Simulation summary

Formula, Space group, System, Theory, Remark, Result, observed
trigonal Ga₆Al₂TeSe₇, "P3m1, #156", +0.5% biaxial strain parallel to (101̄0), PBE+D3(BJ), -, harmonic average of the effective mass of holes over crystal directions 0.273 m_e; strain energy E_s 0.169 meV atom⁻¹; half-trace of the in-plane stress tensor (compression negative) 0.331 GPa, -
monoclinic ZrTiSiGe, "Pm, #6", -, PET-OMAD-S (machine-learned potential), -, mean atomic volume 16.5 Å^3/atom, -
cubic barium titanate, "Pm3̄m, #221", -, PBEsol, -, polycrystalline Poisson's ratio ν (Hill average) 0.233; polycrystalline longitudinal elastic wave velocity v_l 7.390 km s⁻¹; isotropic aggregate V_S 4.363 km s⁻¹; θ_D^el 617.7 K, "BaTiO3 (P4mm): Poisson's ratio 0.34 (296 K), longitudinal speed of sound 5.5 km/s, transverse speed of sound 3.03 km/s (293 K, sample density 5.5 g/cm3)"
hexagonal Sc₂Co₃Si, "P6₃/mmc, #194", -, PBE, -, formation energy from the elements -0.61 eV/atom, -
BaZn2PAs, P4mm, -, PBEsol, -, DOS near E_F (about ±0.2 eV) 0.063 states/eV per atom, -
orthorhombic Ga₂AlB₃N₆, "Amm2, #38", -, PBE+D3(BJ), doubtful, harmonic average of the effective mass of holes over crystal directions 0.720 m_e, -
tetragonal lead titanate, "P4mm, #99", -, PBEsol, doubtful, unit-cell edge length c 4.173 Å; minimum distance from Pb to any other atom 2.517 Å, "a = 3.904, c = 4.151 Å (tetragonal)"
cubic zirconium disulfide, "Pa3̄, #205", -, PBE+D3(BJ), -, E − E(Fm3̄m) 3.02 meV atom⁻¹, -
monoclinic IrNiSi₂, "Pm, #6", -, MACE-MPA-0 (machine-learned potential), -, mean atomic volume 13.4 Å^3/atom, -
tetragonal ordered Ti₀.₅Zr₀.₅O₂, "P4̄m2, #115", -, r2SCAN, doubtful: it includes the strain energy of another functional's geometry, formation energy from the elements -3.41 eV/atom, "ZrTiO4 (alloy, Pbcn): formation enthalpy -2024 kJ/mol (298 K, oxide-melt solution calorimetry)"
trigonal Co₂Ni₂Cu₄Al₇, "P3m1, #156", -, PBE, -, mean atomic volume 14.2 Å^3/atom, -
orthorhombic ordered In₀.₂₅Sc₀.₇₅N, "Pmm2, #25", "(001) biaxial strain, ε_∥ = +3%, ε_⊥ = 0", r2SCAN, -, CBM effective mass 0.37 m_e, -
trigonal BaSrMg₄Bi₄, "P3̄m1, #164", -, PET-MAD-S 1.6 (machine-learned potential), -, formation energy from the elements -0.79 eV/atom, -
stannite Cu₂HgSiTe₄, "I4̄2m, #121", uniaxially strained by +1.5% along [110], r2SCAN, -, calculated energy gap 0.16 eV, -
cubic Ni₂AgSn, "Fm3̄m, #225", "(111) biaxial strain, ε_∥ = +2.4%, ε_⊥ = 0", optB88-vdW, doubtful: it includes the strain energy of another functional's geometry, strain energy E_s 2.632 meV atom⁻¹, -
trigonal PbMgSeTe, "P3m1, #156", -, GLLB-SC, -, CBM effective mass 0.46 m_e, -
cubic NaCr₇O₁₂, "Im3̄, #204", -, r2SCAN, -, magnetic moment 0.95 Bohr magnetons per atom, -
cubic ZnFeGa₄O₈, "F4̄3m, #216", at p = 9 GPa, PBEsol, -, a 8.244 Å; density 6.261 g/cm³; average distance from each atom to its closest neighbor 1.950 Å; avg. NN distance at the Zn site (4 neighbors) 1.940 Å, -
tetragonal tin diselenide, "I4̄2d, #122", constrained to the SnS₂ lattice, r2SCAN, -, average distance from each atom to its closest neighbor 2.528 Å; avg. NN distance at the Se site (2 neighbors) 2.528 Å, -
rhombohedral AgAsO₃, "R3m, #160", -, PBEsol, doubtful: the gap is so narrow that the bands may be crossed or inverted, calculated E_g (direct) 0.264 eV, -
Li2GeTeO6, R3, -, PBE, -, CBM effective mass 0.55 m_e, -
tetragonal V₄NbC₅, "I4/mmm, #139", constrained to the Ta₄NbC₅ lattice, PW91, -, DOS near E_F (about ±0.2 eV) 0.746 states/eV per atom, -
orthorhombic CoNi₃Si₄, "Pmc2₁, #26", +0.8% biaxial strain parallel to (001), GFN1-xTB (tight binding), doubtful: it relaxed to a cell whose proportions differ from the given one's by over 8%, strain energy E_s 0.818 meV atom⁻¹; half-trace of the in-plane stress tensor (compression negative) 0.922 GPa, -
cubic niobium-tin, "Pm3̄m, #221", -, r2SCAN, -, a 4.212 Å; density 8.833 g/cm³; average distance from each atom to its closest neighbor 2.978 Å; shortest Nb nearest-neighbour distance 2.978 Å; longest center-to-vertex distance in the Nb coordination polyhedron 2.978 Å, "Nb3Sn (Cr3Si type, Pm-3n): density 8.92 g/cm³ (from X-ray cell, X-ray density)"